Simulation summary

formula & symmetry & system & theory & V/N [Å³ per atom] & measured \\
\hline
ordered BaZr₀.₅Ti₀.₅O₃ & P4mm & under biaxial strain of +1.5% in the (001) plane & PET-MAD-S 1.6 (machine-learned potential) & 14.2 & - \\
Mn₃ZnCr₈O₁₆ (manganese zinc chromium oxide) & C222 & - & PBE+U & 11.2 & - \\
InB₂Sb₃ & Fmm2 & - & rev-vdW-DF2 & 21.8 & - \\
wurtzite CdSe & P6₃mc & under biaxial strain of -0.75% in the (0001) plane & vdW-DF-C09 & 27.8 & unstrained CdSe (P63mc): volume 28.05 Å³/atom (diffraction) \\
Sr₄MgV₃O₁₂ (strontium magnesium vanadium oxide) & P1 & - & PBE+U & 12.2 & - \\
In₇P₅As₂ & C2 & C2 atomic arrangement with 48% mixed pairs & DFT-r2SCAN & 26.5 & - \\
Ba₃Mg₂Hf₃Sb₁₀ (barium magnesium hafnium antimonide) & Amm2 & - & DFT-PBE & 28.3 & - \\
intermetallic IrAgCdSn & P2₁ & under biaxial strain of +1.6% in the (100) plane & PET-OMAD-S (machine-learned potential) & 18.6 & - \\
ordered Mg₀.₂Zn₀.₈O & C2/m & under biaxial strain of -0.5% in the (001) plane & rigid-ion Morse (force field) & 9.1 & - \\
PbSi4C3Ge2 & I-4m2 & - & GFN1-xTB (tight binding) & 16.3 & - \\
In₃P₂As & P3m1 & P3m1 atomic arrangement with 17% mixed pairs & DFT (LDA) & 25.7 & - \\
CsInCl₄ (cesium indium chloride) & P4₂/nmc & under biaxial strain of -0.75% in the (001) plane & PET-OMat-S (machine-learned potential) & 41.0 & - \\
Y2O3 & R-3c & - & SevenNet-l3i5 (machine-learned potential) & 15.0 & Y2O3 (Ia-3): volume 14.90 Å³/atom (295 K, diffraction) \\
pyrite-type PdSe₂ & - & - & MACE-MPA-0 (machine-learned potential) & 20.4 & PdSe2 (Pbca): volume 21.20 Å³/atom (diffraction) \\
TlGeN₂ & P6₃/mmc & under 3 GPa pressure & DFT-PBEsol & 15.5 & - \\
BiNbC2 & P63mc & at 2 GPa & r2SCAN+D3(BJ)-ATM & 18.4 & - \\